Compound; Symmetry; System; expt.; Functional; Remark; Calculated energy gap [eV]
HfNiSi; F-43m; +3% biaxial strain in the (001) plane; -; GW (G₀W₀@PBE); -; 1.03
alpha-BeO; -; -; band gap 10.6 eV (wurtzite); DFT-PBE; -; 7.28
titanium tin sulfide (TiSn2S6); P-3m1; -; -; hybrid DFT (HSE06); -; 1.18
PbSiC2; P3m1; -; -; DFT-PBE; -; 0.75
Zn2Cl3Br; P-6m2; -; -; HSE06+D4; -; 2.32
B1 ZnO; -; -; ZnO (hexagonal): band gap 3.44 eV (direct, at low temperature); HSEsol; -; 2.61
calcium zinc copper oxide (Ca3ZnCu2O6); P2/m; at the lattice parameters of Ca3CdCu2O6; -; DFT (LDA); -; 0.00
GeSb2STe3; -; 2D slab, +1.6% uniaxial strain along the shortest lattice vector; -; hybrid DFT (HSE06); -; 0.36
ferroelectric TaLiO3; -; -; band gap 4.7 eV; DFT (LDA); -; 3.69
sodium magnesium fluoride (NaMgF3); Pm-3m; -; -; DFT-PBEsol; -; 5.97
ordered Sn0.5Ge0.5Te; R3m; -; -; rev-vdW-DF2; doubtful; 0.52
zirconium iodide (ZrI4); C2/c; ε_biax = -2.25% in the (001) plane; -; PBE0@PBE; -; 3.32
AlOCl; -; sheet, on the lattice of FeOCl; -; DFT-PBEsol; -; 5.59
ordered InTe0.5Se0.25S0.25; P3m1; -; -; r²SCAN+D3(BJ); -; 0.46
strontium phosphide (Sr3P4); Fdd2; -; -; DFT-PBE; -; 0.85
calcium silicide (CaSi2); P4132; at the lattice parameters of SrSi2; unstrained CaSi2 (3-layer polytype, R-3m): band gap 0 eV (metallic, no gap); hybrid DFT (HSE06); -; 0.00
magnesium cadmium zinc oxide (MgCdZnO3); P3m1; uniaxial strain ε = +3% along [0001]; -; DFT (r2SCAN); -; 0.80
Zn2As2O7; C2/m; ε_biax = -2.4% in the (010) plane; -; PBE+D3(BJ); -; 1.92
LaYNb2O8; C2; -; -; HSE06@PBE; -; 5.55
β-Si3N4; -; uniaxial strain ε = +2.4% along [0001]; unstrained Si3N4 (amorphous): band gap 5.0 eV (298 K); HSE06@PBE; -; 5.18
BaAu2O4; I41/a; -; -; DFT-PBEsol; -; 1.42
beta-tin Si; -; uniaxial strain ε = +1.2% along [110]; unstrained Si (diamond structure, Fd-3m): band gap 1.12 eV; DFT-PBE; -; 0.00
hafnium tantalum molybdenum carbide (HfTaMoC3); P-3m1; [11-20] axis strained by -2.25%, remaining dimensions unchanged; -; DFT-PBEsol; -; 0.00
zinc-blende GaN; F-43m; +3% biaxial strain in the (001) plane, other dimensions held; unstrained GaN (cubic, F-43m): band gap 3.3 eV; LDA (VWN); -; 1.30
cristobalite-type BAsO4; I-4; ε_biax = +1.5% in the (001) plane; -; HSE06@PBE; -; 6.31
Mn-Fe-Pt compound MnFePt6; Fm-3m; -; -; DFT-PBE; -; 0.00
Cd3PbSe2Te2; Cm; -; -; HSE06@PBE; -; 1.43
barium selenide (BaSe); Fm-3m; at the lattice parameters of BaTe; unstrained BaSe (NaCl structure, Fm-3m): band gap 3.42 eV (2 K, indirect, X-Gamma); GW (G₀W₀@PBE); -; 3.30
GeSSe; P-3m1; ε_biax = +1.5% in the (0001) plane; -; PBE+D3(BJ); -; 0.00
Li3PO4; Pmn21; on the lattice of Li3VO4; unstrained Li3PO4 (Pnma): optical gap 8.37 eV (single crystal, 78 K, optical absorption edge at K = 100 cm-1); DFT (LDA); -; 5.60
Cd4Hg2Se3Te3; P3m1; -; -; hybrid DFT (HSE06); -; 0.19
Ti-Ga-Pb compound Ti6GaPb; P-6m2; uniaxial strain ε = +2% along [11-20]; -; DFT (r2SCAN); -; 0.00